Computed values

Within r2SCAN+rVV10, monoclinic K2AgCuCl6 (P21/c) is found to have a cell volume per atom of 23.7 Å³/atom. triclinic Ni5V2O12 (P-1) was studied in r2SCAN+rVV10, where its formation enthalpy equals -1.58 eV atom⁻¹. hexagonal TiVNi6 (P63/mmc) was studied in r2SCAN meta-GGA, where its net spin moment equals 0.13 μ_B/atom. Within an optimally tuned hybrid (PBE-based, with a spin-orbit correction), defect chalcopyrite CdAl2S4 (I-4) is found to have a computed lowest direct band gap minus fundamental band gap from the optimally tuned hybrid of 0.03 eV. Within r2SCAN meta-GGA, hexagonal NpNi5 (P6/mmm) is found to have a maximum local magnetic moment of 3.26 Bohr magnetons, a J_s of 0.27 T, an abs(P(E_F)) of 59 % and an energy of the lowest non-ferromagnetic order relative to the ferromagnetic state of 66 meV per magnetic atom. hexagonal YCo3B2 (P6/mmm) was studied in r2SCAN meta-GGA, where its calculated density equals 7.42 g/cm³, its cohesive energy (E_coh) equals 5.52 eV atom⁻¹ and its DOS(E_F) equals 0.321 per eV per atom. cubic LaMnO3 (Pm-3m) was studied in r2SCAN meta-GGA, where its maximum local magnetic moment equals 3.33 Bohr magnetons, its J_s equals 0.79 T, its abs(P(E_F)) equals 100 % and its energy of the lowest non-ferromagnetic order relative to the ferromagnetic state equals 27 meV per magnetic atom. Experimentally, LaMnO3 (orthorhombic, Pnma) has an ordered moment of 3.7 μB (for Mn, 4.2 K). Zr3Cd (P63/mmc) was studied in r2SCAN meta-GGA, where its calculated density equals 7.20 g/cm³, its cohesive energy (E_coh) equals 4.57 eV atom⁻¹ and its DOS(E_F) equals 0.904 per eV per atom. monoclinic LiNpO4 (C2/m) (spin-unpolarized) was studied in r2SCAN meta-GGA, where its cell volume per atom equals 12.2 Å³/atom. Within r2SCAN meta-GGA, hexagonal RbNa2Zn3As3 (P-62m) is found to have a formation enthalpy of -0.50 eV atom⁻¹. Within r2SCAN+U, orthorhombic FeO(OH) (Pmn21) is found to have a cell volume per atom of 8.3 Å³/atom. Experimentally, FeO(OH) (Cmc21) has a volume of 9.32 Å³/atom (diffraction). cubic Rb2PbCl6 (Fm-3m) was studied in r2SCAN meta-GGA, where its formation enthalpy equals -1.56 eV atom⁻¹. In experiments on it, the formation enthalpy is -1293 kJ/mol (single crystal, 298 K). monoclinic KCo2O4 (P21/m) was studied in r2SCAN meta-GGA, where its maximum local magnetic moment equals 0.41 Bohr magnetons, its J_s equals 0.14 T, its abs(P(E_F)) equals 100 % and its energy of the lowest non-ferromagnetic order relative to the ferromagnetic state equals 7 meV per magnetic atom. Na3FeO4 (P2/c) was studied in r2SCAN meta-GGA, where its net spin moment equals 0.00 μ_B/atom. Within HSE06 hybrid DFT, monoclinic CuNi2O3 (C2/m) is found to have a cell volume per atom of 9.4 Å³/atom. tetragonal KF3 (I41/amd) was studied in r2SCAN meta-GGA, where its formation enthalpy equals -1.41 eV atom⁻¹. Within r2SCAN meta-GGA, ScAgSn (F-43m) is found to have a bulk modulus K of 85 GPa. Within r2SCAN+rVV10, orthorhombic LiMnVO4 (Cmcm) is found to have a maximum local magnetic moment of 4.04 Bohr magnetons, a J_s of 0.00 T and an energy of the lowest non-ferromagnetic order relative to the ferromagnetic state of -19 meV per magnetic atom. La2Mn2Co15 (R-3m) was studied in r2SCAN meta-GGA, where its calculated density equals 8.27 g/cm³, its cohesive energy (E_coh) equals 4.51 eV atom⁻¹ and its DOS(E_F) equals 0.59 per eV per atom. hexagonal TlLaSe2 (P63/mmc) was studied in HSEsol, where its computed minimum direct band gap equals 2.70 eV, its calculated density equals 6.67 g/cm³ and its energy relative to competing phases equals 9 meV/atom. PbSiF6 (R-3m) was studied in r2SCAN meta-GGA, where its bulk modulus K equals 74 GPa. Within DFT (PBE), Cs2NaLuH6 (Fm-3m) is found to have a computed minimum direct band gap of 3.09 eV. rhombohedral Li3NiF5 (R3m) was studied in r2SCAN+U, where its cell volume per atom equals 10.0 Å³/atom. rhombohedral SrZrN2 (R-3m) was studied in TASK, where its computed E_g^dir − E_g (TASK) equals 0.52 eV.